compound  symmetry  case  method  remark  result  observed
Ba2Hf2Se3Te3  P-6m2  -  GGA-PBE  -  mean density of states in a window of roughly ±0.2 eV centred on E_F 0.260 states/eV per atom  -
Ti2NbHfO8  Cmm2, no. 35  -  r2SCAN+D3(BJ)-ATM  -  theoretical energy band gap 0.0 eV  -
Ag3Ti  Pm-3m, no. 221  -  GGA-PBEsol  doubtful  K_0 113 GPa  -
Sn3Se4Te2  P-3m1, no. 164  -  PBE+D3(BJ)  -  average volume per atom 27 Å^3/atom  -
hafnium disulphide (HfS2)  P6_3mc, no. 186  -  GW (G0W0@PBE)  -  theoretical energy band gap 1.9 eV  HfS2 (P-3m1): band gap = 1.9 eV
MnRhCd2  Fm-3m  -  LDA  -  magnetization M 0.9 μB/atom  -
β-scandium  -  -  r²SCAN  -  elastic constant C44 25.99 GPa; isotropic Poisson ratio (VRH) 0.377  Sc (α, P63/mmc): Poisson's ratio = 0.279
CrMoO6  P21/m  -  rev-vdW-DF2  -  average volume per atom 12 Å^3/atom  -
Ni2Pt4Ge2Si  Amm2, no. 38  -3% biaxial strain in the (001) plane  rSCAN  -  theoretical energy band gap 0.0 eV  -
Hg4TeSe2S  P-42m, no. 111  -  r²SCAN  without LO-TO splitting  highest-frequency Γ mode without LO–TO splitting 224 cm-1  -
Li2KF3  Immm, no. 71  at 4.5 GPa  PBE+D3(BJ)  doubtful  directionally averaged hole effective mass (harmonic mean) 3.046 m₀  -
Sr3Si2Sb4  C2/c, no. 15  -  GGA-PBEsol  -  transverse sound velocity v_t of the polycrystalline aggregate 2.164 km s⁻¹; Debye temperature from elastic constants 226.2 K  -
divanadium nitride (V2N)  I4_1/amd, no. 141  -  PET-MAD-S 1.6 (machine-learned potential)  -  K_0 242 GPa  -
zirconium titanate (ZrTiO4)  Cmmm, no. 65  -2% biaxial strain in the (001) plane  HSE  -  theoretical lowest direct bandgap 3.852 eV  unstrained ZrTiO4 (alloy, Pbcn): band gap = 3.65 eV (diffuse reflectance at room temperature)
Si3P4  I-43d, no. 220  -  revPBE  -  theoretical energy band gap 0.0 eV  -
Tl3AsSe2S  Cm, no. 8  -  GGA-PBEsol  -  average electron effective mass 0.35 m₀  -